Computed values

With DFT-PBEsol, we obtain for Pt5Cr (P-62m) (remark: not the ground state) a shear sound speed (polycrystalline) of 1.911 km s⁻¹ and a Debye temperature from elastic constants of 262.2 K.

Calculations on GaPd (Pm-3m) with PET-MAD-S 1.6 (machine-learned potential) yield a volume of 14.5 Å³/atom. Measurements on GaPd (P213) find a volume of 14.68 Å³/atom (295 K, diffraction).

Calculations on Ga2In3As2Sb3 (R3m) with r²SCAN+SOC yield a volume of 30.0 Å³/atom.

With SevenNet-l3i5 (machine-learned potential), we obtain for Ag2MnPbTe4 (I-42m) (on the lattice of Ag2HgPbTe4) (remark: without LO-TO splitting) a highest phonon wavenumber at q = 0 (without LO–TO splitting) of 197 cm^-1.

Calculations on HfCu2Ba2SeS4 (C2/m) with WC (remark: doubtful: it includes the strain energy of another functional's geometry) yield a mixing enthalpy with respect to C2/m Ba2Cu2HfS5 and C2/m Ba2Cu2HfSe5 of 12.97 meV/atom.

Calculations on RuHf2Ta2 (I4/mmm) with DFT-PBEsol yield a C33 of 151.3 GPa, a C44 of 95.28 GPa, a free-carrier plasma energy averaged over all directions of 4.951 eV, a Drude ħω_p (ab-plane component) of 5.674 eV, a bare c-axis plasma frequency ω_p,c of 3.023 eV and a (ρλ)_avg over directions of 8.490 10⁻¹⁶ Ω m².

Calculations on CdBa2Se2F2 (P-4m2) with DFT-r2SCAN yield a volume of 25.1 Å³/atom.

Calculations on CdBaOPo (P6_3mc) ((10-10)-plane biaxial strain: +0.75%) with DFT-r2SCAN yield a c of 13.60 Å, a ρ_calc of 6.586 g/cc, a mean NN distance of 2.454 Å, a min. Ba–1NN distance of 2.650 Å, a longest center-to-vertex distance in the Ba coordination polyhedron of 2.665 Å and a strain perpendicular to the (10-10) plane of -0.655 %.

Calculations on TiLa2BaO6 (R3) with MACE-MPA-0+D3(BJ) (machine-learned potential) yield a VRH shear modulus G of 35.00 GPa, an E_Hill of 94.15 GPa, a C11 of 196.2 GPa, a C12 of 114.4 GPa, a C13 of 62.75 GPa and a C33 of 109.1 GPa.

With BEEF-vdW, we obtain for Y3Ru2In (P4/mmm) an E_form of -0.43 eV per atom.

Calculations on AuBrCl (P21/m) with r²SCAN+D3(BJ) yield a near-Fermi-level density of states (DOS, window half-width ≈ 0.2 eV) of 0.764 states/eV per atom, a VRH shear modulus G of 4.87 GPa, an E_Hill of 13.44 GPa and a Voigt-Reuss-Hill Poisson ratio ν_VRH of 0.381.

Calculations on CuAuCo2 (P4/mmm) with DFT-PBEsol yield a bulk modulus of 196 GPa.

Calculations on Al5CoTi (P4/mmm) with SCAN yield a volume of 14.9 Å³/atom.

With r²SCAN+rVV10, we obtain for PtGaF6 (C2/m) an E_form of -1.98 eV per atom.

With DFT-PBEsol, we obtain for Zn2KBO3Cl2 (R32) an E_form of -1.87 eV per atom.

With DFT-HSE06, we obtain for C38-type manganese aluminum germanide (at p = 5 GPa) (remark: doubtful) a volume of 15.4 Å³/atom. In the lab, MnAlGe (P4/nmm) at ambient pressure shows a volume of 15.15 Å³/atom (diffraction).

Calculations on Pb5S2Te3 (C2/m) with DFT-r2SCAN yield a ρ_calc of 7.857 g/cc, a mean NN distance of 3.113 Å, a unit-cell edge length a of 7.728 Å, a lattice constant b of 4.461 Å, a c of 18.36 Å and a conventional-cell β of 98.06 degrees.

Calculations on Al4InP5 (Imm2) (+6.75% shear, axes [100] and [001]) with r²SCANh yield a calculated band-gap energy of 1.96 eV.

Calculations on SrNaSb (F-43m) with PET-MAD-S 1.6 (machine-learned potential) yield a VRH shear modulus G of 14.59 GPa, an E_Hill of 36.91 GPa, a C11 of 49.08 GPa, a C12 of 14.75 GPa, a C44 of 13.08 GPa and a Voigt-Reuss-Hill Poisson ratio ν_VRH of 0.265.

Calculations on BiTeF (P63mc) with DFT-PBEsol yield a volume of 26.7 Å³/atom.

Calculations on SnCaF6 (Fm-3m) with r²SCAN0 yield a calculated E_g^dir of 9.452 eV.

With DFT-r2SCAN, we obtain for Ru2Ni2Sr2Si3Ge (C2) ((001)-plane biaxial strain: +1.5%) a near-Fermi-level density of states (DOS, window half-width ≈ 0.2 eV) of 0.363 states/eV per atom, an E_strain of 4.467 meV/atom and a mean in-plane stress σ_∥ (positive = tensile) of 2.533 GPa.

Calculations on Pt6Ge2S (P-62m) with DFT-PBEsol yield a volume of 15.2 Å³/atom.

Calculations on AgPtMg2 (P4/mmm) with PET-MAD-S 1.6 (machine-learned potential) yield an E_form of -0.59 eV per atom.